VO$_2$ (Pbcn) by r²SCAN => formation energy -2.63 eV/atom; vs expt.: VO2 (P21/c): formation enthalpy -713.8 kJ/mol (298 K, Kubaschewski thermochemical tables)
Ca$_3$Ni$_5$O$_{12}$ (R3) by r²SCAN => density 4.77 g/cm³, energy above competing phases 99 meV/atom, cohesive energy 4.80 eV/atom
Sr2AsBr (R-3m) by GGA-PBE => volume 33.8 Å³/atom
ZnMn2O4 (I41/a) by GGA-PBE => volume 10.9 Å³/atom; vs expt.: ZnMn2O4 (I41/amd): volume 10.80 Å³/atom (diffraction)
CaLa2Sb2 (P4/mbm) by r²SCAN => formation energy -1.27 eV/atom
3R-MoSeS by HSE => theoretical least direct gap 2.02 eV
K$_3$Fe$_2$Cl$_9$ (C2) by r2SCAN+U+rVV10 => formation energy -1.60 eV/atom
Y$_2$GeCl$_2$ (R-3m) by r2SCAN+rVV10 => volume 26.3 Å³/atom
NaCo2MnO6 (P1) by r2SCAN+U => volume 11.6 Å³/atom
YAgSe$_2$ (P-3m1), element: Ag by PBEsol, harmonic => root-mean-square displacement of Ag along one axis at 298 K by PBEsol 0.153 Å
VIBr (Imma) by r2SCAN+U => net magnetic moment 0.00 μB/atom
RbRh$_2$O$_4$ (P2/m) by r²SCAN => theoretical band gap 0.00 eV
HfOsAs (Pnma) by r²SCAN => net magnetic moment 0.00 μB/atom
Si$_2$As$_2$Te (Cc) by HSE => theoretical band gap 1.17 eV
Pt3Ga (I4/mcm) by r²SCAN => volume 15.0 Å³/atom; vs expt.: Pt3Ga (P4/mbm): volume 14.76 Å³/atom (diffraction)
LiBaTaO$_4$ (I-4) by HSE => volume 16.7 Å³/atom
KCrO2Cl2 (P-1) by r²SCAN => net magnetic moment 0.17 μB/atom
Mn$_2$CrO$_6$ (C2/m) by r2SCAN+rVV10 => largest atomic moment 2.45 μB, magnetisation 0.28 T, size of the spin polarisation at Fermi level 100 %, lead of parallel spins over the best other order -37 meV per magnetic atom
URhPtGaSi (P4/nmm) by r²SCAN => volume 17.6 Å³/atom
MgCoGe (Pnma) by r²SCAN => net magnetic moment 0.00 μB/atom
HoLuS$_3$ (R3c) by HSE (remark: 4f levels left out) => theoretical least direct gap 3.65 eV
CsCu$_2$F$_5$ (I4$_1$md) by r2SCAN+rVV10 => largest atomic moment 0.74 μB, magnetisation 0.00 T, lead of parallel spins over the best other order -33 meV per magnetic atom
Ag$_4$P$_2$O$_7$ (Cm) by HSE => theoretical least direct gap 2.73 eV
U2O2Te (I4/mmm) by r²SCAN => bulk modulus 76 GPa